First-principles data

[LDA] ZrCoNiSi₂ in I4̄m2, -1% [001] uniaxial strain: net magnetic moment = 0.14 μB per atom
[revTPSS] Heusler MnCo₂Sb in Fm3̄m: net magnetic moment = 1.50 μB per atom
[LDA] LuZrTi₄Co₆ in I4/mmm: net magnetic moment = 0.00 μB per atom
[revTPSS] MnRh₂Al₃ in P4/mmm, under biaxial strain of -1.5% in the (001) plane: net magnetic moment = 0.40 μB per atom
[GGA-PBEsol] MnLi5 in Cmmm (remark: not the ground state): net magnetic moment = 0.67 μB per atom
[LDA] VSSe in P3m1, with the lattice vectors of HfSSe: net magnetic moment = 0.29 μB per atom
[HSE] antiperovskite Mn4N in Pm-3m, +0.5% uniaxial strain along [001]: net magnetic moment = 3.09 μB per atom [experiment: unstrained Mn4N (Pm-3m): saturation moment per atom 0.22 μB]
[GGA-PBEsol] L12 CrPd₃, -1% [001] uniaxial strain: net magnetic moment = 0.00 μB per atom